{"compound": "BaLaPt4", "space_group": "F-43m", "method": "LDA (VWN)", "DOS near EF (about ±0.2 eV) [states/eV per atom]": 0.691}
{"compound": "CeTeH", "space_group": "P63/mmc, No. 194", "method": "WC", "net spin moment [Bohr magnetons per atom]": 0.33}
{"compound": "LaNi3Cu2", "space_group": "P6/mmm, No. 191", "method": "WC", "DOS near EF (about ±0.4 eV) [states/eV per atom]": 0.706}
{"compound": "zinc telluride", "space_group": "P6422, No. 181", "system": "under biaxial strain of +2.4% in the (11-20) plane, other dimensions fixed", "method": "DFT (PBEsol)", "E(ε) − E(0) [meV atom⁻¹]": 10.78, "⟨σ∥⟩ (tension positive) [GPa]": 2.868}
{"compound": "Ga2Al2As3P", "space_group": "Fmm2, No. 42", "method": "GFN1-xTB (tight binding)", "mean atomic volume [A^3/atom]": 22.5}
{"compound": "ordered MgS0.5Se0.5", "space_group": "P-4m2, No. 115", "method": "DFT (PBEsol)", "total energy with respect to the R-3m structure [meV atom⁻¹]": 58.96}
{"compound": "ZrFe4Pd", "space_group": "F-43m", "method": "PBEsol+DMFT", "maximum long-time d-shell magnetic moment in the paramagnetic phase [μB]": 1.624, "largest instantaneous d-electron local moment [μB]": 2.296, "quasi-particle mass in units of the bare band mass": 3.712}
{"compound": "Ti3Mo2", "space_group": "R-3m, No. 166", "system": "biaxially strained by +2% in the (0001) plane", "method": "HSE06 hybrid DFT", "mean atomic volume [A^3/atom]": 16.5}
{"compound": "Zr6C2N", "space_group": "P-31m", "method": "DFT (PBEsol)", "frequency of the lowest Γ-point optical mode (negative values denote imaginary frequencies) [1/cm]": 157.5}
{"compound": "Sc3Y2GaN6", "space_group": "P-6m2, No. 187", "method": "DFT (PBEsol)", "hole effective mass (harmonic mean over directions) [mₑ]": 0.346, "Voigt–Reuss–Hill shear modulus [GPa]": 55.59, "Young's modulus (Voigt–Reuss–Hill average) [GPa]": 148.6, "VRH Poisson's ratio": 0.337}
{"compound": "PtPd2", "space_group": "P-3m1", "system": "+1% biaxial strain in the (0001) plane", "method": "r2SCAN meta-GGA", "DOS near EF (about ±0.2 eV) [states/eV per atom]": 1.876, "Fermi-surface average of vF [10⁵ m/s]": 3.051, "E(ε) − E(0) [meV atom⁻¹]": 2.972, "⟨σ∥⟩ (tension positive) [GPa]": 2.991}
{"compound": "zinc-blende CdS", "space_group": "F-43m", "system": "+1.6% uniaxial strain along [111]", "method": "DFT-LDA", "remark": "without LO-TO splitting", "highest optical phonon frequency at Γ [1/cm]": 244, "expt.": "CdS (F-43m): highest zone-centre phonon 246 cm⁻¹ (film, 4.1 nm, 100 K, in situ resonant Raman)"}
{"compound": "HfTaF6", "space_group": "Fm-3m, No. 225", "method": "DFT-LDA", "remark": "doubtful: a missing or small moment may come from starting with too little spin, or none", "ΔEf [eV atom⁻¹]": -3.06}
{"compound": "zinc silicon nitride", "space_group": "I-42d, No. 122", "system": "biaxially strained by +1.2% in the (001) plane", "method": "DFT (PBEsol)", "mean atomic volume [A^3/atom]": 10.3}
{"compound": "KRbMg3GeP4", "space_group": "P2, No. 3", "method": "MGGAC", "calculated band gap [eV]": 1.68}
{"compound": "Pb2GeSe2Te", "space_group": "P3m1, No. 156", "method": "r2SCAN meta-GGA", "ΔEf [eV atom⁻¹]": -0.43}
{"compound": "AuZn3", "space_group": "Pm-3m, No. 221", "system": "at the lattice parameters of AuNi3", "method": "HISS", "frequency of the lowest Γ-point optical mode (negative values denote imaginary frequencies) [1/cm]": 135.0}
{"compound": "NaCuF2", "space_group": "R-3m, No. 166", "method": "SevenNet-l3i5 (machine-learned potential)", "mean atomic volume [A^3/atom]": 14.3}
{"compound": "Mg5ZnO6", "space_group": "P-6m2, No. 187", "system": "biaxially strained by -1% in the (11-20) plane", "method": "r2SCAN meta-GGA", "calculated lowest direct bandgap [eV]": 3.492}
{"compound": "B-type scandium oxide", "space_group": "C2/m, No. 12", "system": "-1.5% [001] uniaxial strain", "method": "r²SCAN+rVV10", "mean atomic volume [A^3/atom]": 10.9, "expt.": "unstrained Sc2O3 (Ia-3): volume 11.89 Å³/atom (296 K, diffraction)"}
{"compound": "InGa3Al2As6", "space_group": "Pmm2, No. 25", "method": "r²SCAN+D4+SOC", "remark": "doubtful: it includes the strain energy of another functional's geometry", "ΔEf [eV atom⁻¹]": -0.48}
{"compound": "Rb2Ca2H4ClF", "space_group": "I4/mmm, No. 139", "method": "PET-MAD-S 1.6 (machine-learned potential)", "mean atomic volume [A^3/atom]": 20.5}
{"compound": "Ag4Br2I3Cl3", "space_group": "Cm, No. 8", "method": "TPSS", "remark": "doubtful: it includes the strain energy of another functional's geometry", "E_mix (ref. Ag2BrCl3 and Ag2BrI3, both Pm) [meV atom⁻¹]": -6.749}
{"compound": "Sc2Te", "space_group": "I4/mmm", "method": "DFT (PBEsol)", "frequency of the lowest Γ-point optical mode (negative values denote imaginary frequencies) [1/cm]": 87.42}